First-principles data

compound & space group & system & functional & remark & result & experimental value \\
\hline
GeO$_{4}$Si & #65 & -1% biaxial strain in the (100) plane & DFT (PBE) & - & lattice constant a 6.148 Å; lattice constant b 6.140 Å; lattice constant c 2.773 Å; density 5.226 g/cm³; mean distance to the nearest neighbour 1.816 Å; shortest distance from O to its first shell of neighbours 1.793 Å & - \\
As$_{2}$TaW & #25 & - & DFT (r2SCAN) & - & volume 16.7 Å³ per atom & - \\
CdLi$_{2}$SiTe$_{4}$ & #82 & +2.25% shear strain between [100] and [001] & DFT (r2SCAN) & doubtful & mean electron mass 0.62 electron masses & - \\
Bi$_{2}$PdPtY$_{2}$ & #160 & +1.12% shear strain between [11-20] and [1-100] & PET-OMat-S (machine-learned potential) & - & energy relative to the unstrained cell 0.409 meV/atom; shear stress 0.463 GPa & - \\
CoCu & #12 & - & PET-OMat-S (machine-learned potential) & - & bulk modulus 165 GPa & - \\
NbP$_{2}$Ta & #44 & +3% uniaxial strain along [010] & DFT (r2SCAN) & - & longest distance from P to its first shell of neighbours 2.557 Å; mean transverse strain -0.922 % & - \\
Ba$_{2}$CaO$_{9}$Zr$_{3}$ & #164 & - & hybrid DFT (HSE06) & - & calculated band gap 4.73 eV & - \\
MgO$_{4}$Zn$_{3}$ & #25 & +1.6% uniaxial strain along [100], other dimensions held & DFT (PBE) & - & mean electron mass 0.20 electron masses & - \\
GaN$_{2}$Y & #156 & - & PET-OMAD-S (machine-learned potential) & - & energy of formation -0.95 eV per atom & - \\
Bi$_{2}$Te$_{3}$ (bismuth(III) telluride) & #166 & - & PBEsol+D3(BJ) & - & volume 31.7 Å³ per atom & volume 33.95 Å³/atom (diffraction) \\
NbS (niobium monosulfide) & #187 & - & MS2 & - & volume 15.5 Å³ per atom & volume 15.55 Å³/atom (diffraction) \\
PbSSeSn & #123 & - & MACE-MPA-0 (machine-learned potential) & - & lowest optical phonon at the zone centre (negative if imaginary) -121.2 cm⁻¹ & - \\
As$_{2}$Br$_{2}$HgIn$_{2}$ & #5 & - & PW91 & - & energy of formation -0.41 eV per atom & - \\
CdS (cadmium sulphide) & #186 & - & DFT (PBE) & - & calculated band gap 1.09 eV & CdS (phase not stated): band gap 2.43 eV (298 K, direct, bulk value) \\
AgAuSn$_{2}$ & #51 & on the lattice of AuCuSn2 & DFT (PBEsol) & - & density of states within about 0.2 eV of the Fermi level 0.318 states/eV per atom & - \\
SeTe$_{3}$W$_{2}$ & - & 2D sheet & DFT (PBEsol) & - & lattice constant a 3.389 Å; lattice constant b 6.097 Å; mean distance to the nearest neighbour 2.674 Å; height between the outermost atoms 4.165 Å; shortest distance from Te to its first shell of neighbours 2.690 Å; longest distance from Te to its first shell of neighbours 2.786 Å & - \\
FeCoNi2B4 & Pmm2 & +4.5% shear strain between [100] and [010] & PET-OMat-S (machine-learned potential) & - & energy relative to the unstrained cell 7.600 meV/atom; shear stress 6.880 GPa & - \\
HfO2 & P42/mnm & on the lattice of TiO2 & GW (G0W0 from LDA) & - & calculated smallest direct gap 6.149 eV & unstrained HfO2 (phase not stated): smallest direct gap 5.9 eV \\
AlB$_{4}$NP$_{4}$ & #160 & - & DFT (r2SCAN) & - & calculated smallest direct gap 2.296 eV & - \\
C$_{2}$SiTi & #156 & P3m1 order with 38% unlike pairs & DFT (PBE) & - & volume 11.8 Å³ per atom & - \\
cubic perovskite NbO$_{3}$Sr & #221 & - & MS2 & - & density of states within about 0.2 eV of the Fermi level 0.247 states/eV per atom & - \\
Bi$_{2}$O$_{4}$Sr & - & 2D sheet, -0.75% biaxial strain in its plane & DFT (PBE) & - & calculated smallest direct gap 2.962 eV & - \\
Cs$_{2}$I$_{6}$Pd & #225 & -1% uniaxial strain along [110] & hybrid DFT (HSE06) & - & calculated band gap 0.39 eV & - \\
PtSe$_{2}$ (platinum diselenide) & - & 2D sheet, +1.2% uniaxial strain in its plane, at right angles to a shortest lattice vector & DFT (PBE) & - & energy relative to the unstrained cell 1.079 meV/atom; uniaxial stress, positive in tension 0.794 N/m & - \\
zinc blende GeSi & - & - & GFN1-xTB (tight binding) & - & shear modulus (Hill average) 39.08 GPa; Young's modulus (Hill average) 100.1 GPa; elastic constant C11 114.3 GPa; elastic constant C12 57.34 GPa; elastic constant C44 48.28 GPa & - \\
N$_{2}$OSiTi & #9 & - & DFT (PBEsol) & - & calculated smallest direct gap 2.411 eV & - \\
cubic perovskite cesium lead tribromide & - & - & DFT (PBE) & - & Poisson's ratio (Hill average) 0.313; longitudinal speed of sound in a polycrystal 2.574 km/s; transverse speed of sound in a polycrystal 1.344 km/s; elastic Debye temperature 127.4 K & - \\
Ga$_{4}$P$_{3}$Sb & #38 & on the lattice of Ga4P3As & MACE-MPA-0 (machine-learned potential) & - & lowest optical phonon at the zone centre (negative if imaginary) 51.78 cm⁻¹ & - \\
FeNi & #166 & - & DFT (PBEsol) & - & net moment 1.61 μB per atom & Fe0.5Ni0.5 (alloy, Fm-3m): saturation moment per atom 1.69 μB (experimental value quoted from Swartzendruber et al.) \\
S$_{2}$Te$_{2}$TiV & #156 & - & PBE+D3(BJ) & - & energy of formation -0.79 eV per atom & - \\
AlFeLa$_{2}$O$_{6}$ & #148 & -1.5% biaxial strain in the (0001) plane & SevenNet-l3i5 (machine-learned potential) & - & volume 11.5 Å³ per atom & - \\
NSTa & #12 & - & DFT (r2SCAN) & - & mean distance from the S site to its 2 nearest neighbours 2.531 Å & - \\